Task: estimate the GGA-PBEsol result for MoGeSi (P-62m).
Answer: density 7.297 g/cm³, mean distance to the nearest neighbour 2.535 Å, lattice constant a 6.839 Å, lattice constant c 3.315 Å and mean distance from the Mo site to its 12 nearest neighbours 2.805 Å

Task: estimate the r²SCAN result for NaLiZnS2 (P3m1).
Answer: density 2.923 g/cm³, mean distance to the nearest neighbour 2.438 Å, lattice constant a 3.941 Å, lattice constant c 6.735 Å and mean distance from the S site to its first shell of neighbours 2.372 Å
Experiment gives NaLiZnS2 (P-3m1) a density of 2.885 g/cm³ (calculated from X-ray cell).

Task: estimate the GGA-PBEsol result for LuInGa (P-6m2).
Answer: density 9.490 g/cm³, mean distance to the nearest neighbour 2.837 Å, lattice constant a 4.630 Å, lattice constant c 3.388 Å and mean distance from the Lu site to its 12 nearest neighbours 3.165 Å

Task: estimate the r²SCAN result for ZrTiZn4 (F-43m) (+2.25% biaxial strain in the (001) plane).
Answer: density 6.857 g/cm³, mean distance to the nearest neighbour 2.694 Å, shortest distance from Ti to its first shell of neighbours 2.959 Å, longest distance from Ti to its first shell of neighbours 3.159 Å and strain normal to the (001) plane -1.460 %

Q: What does HSE give for Cs2KTlCl6 (Fm-3m)?
A: The density is 3.430 g/cm³, the mean distance to the nearest neighbour is 2.902 Å, the lattice constant a is 11.18 Å and the mean distance from the K site to its 6 nearest neighbours is 3.006 Å.

Q: What does GGA-PBEsol give for Au2Al (I4/mcm)?
A: The density is 13.24 g/cm³, the mean distance to the nearest neighbour is 2.672 Å, the lattice constant a is 5.501 Å, the lattice constant c is 6.978 Å and the mean distance from the Al site to its 8 nearest neighbours is 2.672 Å.

Task: estimate the r²SCAN result for Ti2Ni (I4/mcm).
Answer: density 5.817 g/cm³, mean distance to the nearest neighbour 2.526 Å, lattice constant a 5.998 Å, lattice constant c 4.902 Å and mean distance from the Ti site to its 15 nearest neighbours 2.930 Å

Q: What does r²SCAN give for MnSi4 (I4/mmm)?
A: The density is 3.792 g/cm³, the mean distance to the nearest neighbour is 2.346 Å and the mean distance from Mn to its 8 nearest neighbours is 2.346 Å.

Q: What does r²SCAN give for Hf5Ta3V4 (I4mm)?
A: The density is 12.47 g/cm³, the mean distance to the nearest neighbour is 2.783 Å, the lattice constant a is 4.563 Å, the lattice constant c is 20.97 Å, the mean distance from Ta to its 14 nearest neighbours is 3.140 Å and the mean distance from Hf to its 14 nearest neighbours is 3.109 Å.

Q: What does GGA-PBEsol give for β-MoO3 (P21/c)?
A: The density is 4.457 g/cm³, the mean distance to the nearest neighbour is 1.758 Å, the lattice constant a is 5.292 Å, the lattice constant b is 5.204 Å, the lattice constant c is 7.791 Å and the β of the conventional cell is 91.27 °.
Experiment gives MoO3 (orthorhombic, Pnma) a density of 4.71 g/cm³.

Task: estimate the HSE result for ordered AuInSe0.5S1.5 (Cm).
Answer: density 5.983 g/cm³, mean distance to the nearest neighbour 2.376 Å, lattice constant a 8.079 Å, lattice constant b 8.113 Å, lattice constant c 7.828 Å and β of the conventional cell 120.2 °

Q: What does r²SCAN give for ordered KAlSe0.5S1.5 (P1)?
A: The density is 2.038 g/cm³, the mean distance to the nearest neighbour is 2.490 Å, the lattice constant a is 5.904 Å, the lattice constant b is 7.081 Å, the lattice constant c is 7.087 Å and the mean distance from S to its 2 nearest neighbours is 2.250 Å.

Q: What does r²SCAN give for YZnAsO (P4/nmm)?
A: The density is 5.915 g/cm³, the mean distance to the nearest neighbour is 2.392 Å, the lattice constant a is 3.938 Å, the lattice constant c is 8.878 Å and the mean distance from the Y site to its 4 nearest neighbours is 2.246 Å.
Measurements on it find a = 3.942, c = 8.84 Å (single crystal, single-crystal X-ray diffraction).

Task: estimate the r²SCAN result for Ga3AlN3As (R3m).
Answer: density 5.388 g/cm³, mean distance to the nearest neighbour 2.015 Å, lattice constant a 6.730 Å, lattice constant c 8.323 Å and mean distance from the As site to its 4 nearest neighbours 2.267 Å

Task: estimate the r²SCAN result for ordered CuHgScTe0.5S2.5 (P1).
Answer: density 5.255 g/cm³, mean distance to the nearest neighbour 2.392 Å, lattice constant a 6.982 Å, lattice constant b 6.984 Å, lattice constant c 7.095 Å and mean distance from the Sc site to its 4 nearest neighbours 2.503 Å

Task: estimate the r²SCAN result for Ga4Al2SbAs5 (C2).
Answer: density 5.889 g/cm³, mean distance to the nearest neighbour 2.603 Å, lattice constant a 7.175 Å, lattice constant b 21.63 Å, lattice constant c 3.013 Å and β of the conventional cell 90.16 °